Calculated properties

orthorhombic Ga3Pt2Rh3 in Immm was studied in r2SCAN meta-GGA, where its V/N equals 14.2 Å³ per atom.
Within r2SCAN meta-GGA, cubic Ba2IrO6Yb in Fm-3m is found to have a V/N of 14.3 Å³ per atom.
Within r2SCAN+rVV10, tetragonal Cl4ReTe2 in I-4 is found to have a V/N of 28.4 Å³ per atom.
trigonal BaO6Os2 in P-31m was studied in r2SCAN meta-GGA, where its V/N equals 15.2 Å³ per atom.
trigonal Ag2Mg3P4Zn2 in P-3m1 was studied in r2SCAN meta-GGA, where its V/N equals 18.0 Å³ per atom.
tetragonal tungsten(VI) oxytetrabromide (WOBr4) in I4 was studied in r2SCAN+rVV10, where its V/N equals 26.2 Å³ per atom.
Within r2SCAN meta-GGA, Rb4KCd3F12 in Im-3m is found to have a V/N of 18.1 Å³ per atom.
Within r2SCAN meta-GGA, cubic Br2Cl6Li6Mg in Fm-3m is found to have a V/N of 19.3 Å³ per atom.
rhombohedral AsF12Rb6 in R-3 was studied in r2SCAN meta-GGA, where its V/N equals 24.1 Å³ per atom.
monoclinic C11H22INO2 in P2_1 was studied in r2SCAN+rVV10, where its V/N equals 8.7 Å³ per atom.
C17H11Cl2N3O in P-1 was studied in r2SCAN+rVV10, where its V/N equals 11.0 Å³ per atom.
orthorhombic MnTe5 in Cmmm was studied in r2SCAN+rVV10, where its V/N equals 30.6 Å³ per atom.
Within r2SCAN meta-GGA, PdAg2F in P4/mmm is found to have a V/N of 14.6 Å³ per atom.
Within r2SCAN meta-GGA, tetragonal Ge4La2Pt3V in P-4m2 is found to have a V/N of 19.6 Å³ per atom.
Within r2SCAN meta-GGA, LiYb2Pt2 in Immm is found to have a V/N of 20.1 Å³ per atom.
Within r2SCAN+U, Cs2Ni3InF12 in R-3m is found to have a V/N of 15.6 Å³ per atom.
Within r2SCAN+U, K2CeYO4 in P2/m is found to have a V/N of 17.0 Å³ per atom.
Within r2SCAN meta-GGA, cubic InNb6Pt in Pm-3 is found to have a V/N of 17.9 Å³ per atom.
Within r2SCAN meta-GGA, monoclinic BCl5Sc4 in C2/m is found to have a V/N of 20.6 Å³ per atom.
Within r2SCAN+U+rVV10, monoclinic Cl8Fe2NaTl in C2/m is found to have a V/N of 28.4 Å³ per atom.
Within r2SCAN meta-GGA, orthorhombic AgLaPt in Pnma is found to have a V/N of 22.7 Å³ per atom.
monoclinic O8P2SrTi in C2/m was studied in r2SCAN meta-GGA, where its V/N equals 12.9 Å³ per atom. Experimentally, O8P2SrTi (C2/c) has a volume of 12.90 Å³/atom (293 K, diffraction).
Within r2SCAN+rVV10, rhombohedral Hg2I6KLi in R-3 is found to have a V/N of 39.8 Å³ per atom.
Within r2SCAN meta-GGA, cubic N7Th2U2 in Fd-3m is found to have a V/N of 14.9 Å³ per atom.